## BaSrF₂Cl₂ (Imma, orthorhombic), [010] axis strained uniaxially by +0.5%
HSE06@PBE results
theoretical band gap: 7.1 eV

## Y₃Sc₄GaN₈ (Pmmm, orthorhombic), +2% axial strain along [100] at fixed cross-section
HSE06+D3(BJ)-ATM results
theoretical band gap: 1.1 eV

## aluminium trichloride (Cmcm, orthorhombic)
DFT (PBE) results
theoretical band gap: 3.0 eV

## TaNbW2O8 (Cmm2), -2% biaxial strain in the (010) plane
DFT (r2SCAN) results
theoretical band gap: 0.0 eV

## 2H delafossite copper indium oxide
WC results
theoretical band gap: 0.4 eV

## CrFeO3 (R32)
PW91 results
theoretical band gap: 0.5 eV
experimental value: CrFeO3 (alloy, R-3c): band gap 1.67 eV (diffuse reflectance at room temperature)

## caesium aluminium molybdate (P-3m1, trigonal), P = 1.5 GPa
HSE06@PBE results
theoretical band gap: 5.8 eV

## AuAlAsI (R3m), +1.6% biaxial strain in the (0001) plane, other dimensions held
HSE06@PBE results
theoretical band gap: 1.6 eV

## Ba₂TiSnO₆ (Pmm2, orthorhombic), (001) biaxial strain, ε_∥ = +1.5%, ε_⊥ = 0
r2SCANh results
theoretical band gap: 2.9 eV

## Sc₃Al₂N₅ (R-3m, rhombohedral)
DFT (PBE) results
theoretical band gap: 0.3 eV

## W2S3Se (P3m1)
DFT-LDA results
theoretical band gap: 0.9 eV

## WMo₂N₃ (Cmc2₁, orthorhombic), P = 5 GPa
DFT (r2SCAN) results
theoretical band gap: 0.0 eV

## HfTiO4 (I-4m2), +3% uniaxial strain along [001], other dimensions held
GW (G0W0 from PBE) results
theoretical band gap: 4.0 eV
experimental value: HfTiO4 (orthorhombic, Pbcn): optical gap 3.42 eV (nanostructure, nanocrystalline sputtered film, allowed indirect transition, optical transmission)

## rocksalt strontium monotelluride (Fm-3m, cubic)
DFT (PBEsol) results
theoretical band gap: 1.6 eV
experimental value: smallest direct gap 3.6 eV (optical spectroscopy)

## SrCuSb (P6₃/mmc, hexagonal), (0001)-plane biaxial strain: +3%
SCAN results
remark: doubtful: the gap is so narrow that the bands may be crossed or inverted
theoretical band gap: 0.1 eV

## CdZnTe2 (R3m)
HSE06@PBE results
theoretical band gap: 1.3 eV

## manganese(IV) oxide (P4₂nm, tetragonal), [110] axis strained uniaxially by +1%
PBE0 results
theoretical band gap: 3.0 eV
experimental value: unstrained MnO2 (β): band gap 0.26 eV (thermal gap from intrinsic conduction, intrinsic conductivity vs temperature)

## Mg₂CdZn₂S₅ (R3m, rhombohedral)
rSCAN results
theoretical band gap: 2.3 eV

## carborundum (R-3m, rhombohedral)
PBE+D3 results
theoretical band gap: 0.5 eV
experimental value: SiC (4H, P63mc): band gap 3.3 eV (approximate)

## CsRbPtI₆ (F-43m, cubic), (111)-plane biaxial strain: -0.8%
DFT-LDA results
theoretical band gap: 0.3 eV

## Zr₂SSeTe₂ (P3m1, trigonal), [1-100] axis strained uniaxially by +1%
optB88-vdW results
theoretical band gap: 0.0 eV

## K₂SnGeCl₆ (Pm, monoclinic)
DFT-LDA results
theoretical band gap: 2.5 eV

## T-yttrium orthoniobate, P = 5 GPa
HSE06@PBE results
theoretical band gap: 5.9 eV
experimental value: YNbO4 (C2/c) at ambient pressure: optical gap 4.4 eV (luminescence excitation spectrum)

## ScTaAl₂ (Pmn2₁, orthorhombic), (001)-plane biaxial strain: +2%
DFT-LDA results
theoretical band gap: 0.0 eV